hcp Re (P63/mmc): theory against experiment

Electron-phonon coupling
- lab: 0.46 (by McMillan's formula, McMillan formula from Tc and Debye temperature)
- calculated, r²SCAN: 0.83
- calculated, PBEsol: 0.675
- calculated, PBEsol with spin–orbit coupling: 0.52
- calculated, linear response in r²SCAN: 0.83

Grüneisen parameter at 300 K
- lab: 2.44
- calculated, PBEsol: 2.374
- calculated, PET-OMAD-S (machine-learned potential): 2.474
- calculated, r²SCAN: 2.506

Longitudinal speed of sound
- lab: 5.3 km/s
- lab: 5.36 km/s (298 K)
- calculated, BLYP: 5.12 km/s
- calculated, LDA: 5.56 km/s
- calculated, PBEsol: 5.517 km/s
- calculated, EAM (force field): 5.375 km/s
- calculated, r²SCAN: 5.485 km/s
- calculated, revPBE: 5.35 km/s
- calculated, r²SCAN+rVV10: 5.53 km/s
- calculated, PBE: 5.38 km/s
- calculated, RPBE: 5.33 km/s
- calculated, vdW-DF-cx: 5.48 km/s
- calculated, vdW-DF2: 5.1 km/s
- calculated, r²SCAN+D3: 5.52 km/s
- calculated, rVV10: 5.36 km/s
- calculated, PET-OMAD-S (machine-learned potential): 4.881 km/s